DFT results

Crystal & Space group & Functional & Remark & ΔH$_{f}$ [eV per atom] & observed \\
\hline
K₅CoSeO₂ & #123 & DFT (r2SCAN) & - & -1.28 & - \\
La$_{2}$PdZnAs$_{2}$O$_{2}$ & P$\bar{4}$m2 & hybrid DFT (HSE06) & doubtful: it includes the strain energy of another functional's geometry & -2.00 & - \\
U$_{2}$CoC$_{2}$ & I4/mmm & hybrid DFT (HSE06) & - & -0.15 & - \\
Mn$_{3}$FeV$_{2}$Al$_{2}$ & Fmmm & AM05 & doubtful: it includes the strain energy of another functional's geometry & -0.31 & - \\
Zr$_{8}$In$_{4}$GaSn$_{3}$ & I4/mmm & DFT (PBEsol) & - & -0.45 & - \\
C$_{6}$H$_{28}$N$_{6}$S$_{6}$Pb$_{2}$ & P$\bar{1}$ & MACE-MPA-0 (machine-learned potential) & - & -0.33 & - \\
Co$_{2}$AuSn$_{4}$ & R$\bar{3}$m & PET-OMat-S (machine-learned potential) & - & -0.11 & - \\
MoCo3 & P4/mmm & vdW-DF2 & - & 0.06 & MoCo3 (P63/mmc): formation enthalpy = -21.2 kJ/mol (298 K, solid-electrolyte emf data) \\
LuMoO$_{4}$ & I4$_{1}$/amd & DFT (r2SCAN) & doubtful: it includes the strain energy of another functional's geometry & -2.78 & - \\
Co$_{2}$InBi$_{2}$ & P2$_{1}$/m & DFT (PBEsol) & - & 0.15 & - \\
KMnVF$_{6}$ & P312 & hybrid DFT (HSE06) & - & -3.17 & - \\
Hf$_{2}$BiAs & R$\bar{3}$m & RPA@r2SCAN & - & -0.56 & - \\
Ga2Sb4N3P3 & P3m1 & r2SCAN+rVV10 & doubtful: it includes the strain energy of another functional's geometry & 0.24 & - \\
PdAgZnTl & F$\bar{4}$3m & PET-OMat-S (machine-learned potential) & - & -0.05 & - \\
Sn2GeSi & P-6m2 & DFT (r2SCAN) & - & 0.09 & - \\
Cs$_{3}$RbSe$_{2}$ & I$\bar{4}$2d & DFT (LDA) & doubtful: it includes the strain energy of another functional's geometry & -1.07 & - \\
KHgF$_{3}$ & Pm$\bar{3}$m & vdW-DF3-opt2 & - & -1.99 & - \\
C$_{5}$H$_{4}$N$_{2}$O$_{3}$Se$_{2}$ & P$\bar{1}$ & DFT (LDA) & doubtful: it includes the strain energy of another functional's geometry & -0.46 & - \\
Sc2Zr2Se3S3 & Pm & rev-vdW-DF2 & doubtful: it includes the strain energy of another functional's geometry & -1.75 & - \\
Ga$_{5}$Sn$_{3}$ & P4/mmm & DFT (PBEsol) & - & 0.03 & - \\
Ta$_{3}$Mo$_{2}$Rh & P4/mmm & RPA@r2SCAN & - & -0.29 & - \\
AlNbRu2Co2 & Imm2 & r2SCAN+rVV10 & - & -0.06 & - \\
Pb4SSeTe2 & P4/mmm & vdW-DF-C09 & doubtful: it includes the strain energy of another functional's geometry & -0.48 & - \\
LiHfRhGe & F-43m & hybrid DFT (HSE06) & - & -0.90 & - \\
SrPd$_{5}$ & F$\bar{4}$3m & PET-OMat-S (machine-learned potential) & - & -0.28 & - \\
NbInF$_{3}$ & Pm$\bar{3}$m & RPA@r2SCAN & - & -1.76 & - \\
Ca$_{4}$Sb$_{2}$S & I4/mmm & rev-vdW-DF2 & doubtful: it includes the strain energy of another functional's geometry & -1.33 & - \\
KVBr$_{6}$ & F$\bar{4}$3m & DFT (r2SCAN) & - & -1.18 & - \\
LiLa$_{2}$O$_{3}$H & Immm & DFT (PBEsol) & - & -2.65 & - \\
TiAgCo$_{2}$ & P4/mmm & DFT (r2SCAN) & doubtful & 0.07 & - \\
In$_{5}$SbS$_{9}$ & P31m & r2SCAN+D3(BJ) & - & -0.74 & - \\
Mg$_{2}$Cd$_{2}$S$_{3}$Se & R3m & DFT (r2SCAN) & - & -1.18 & - \\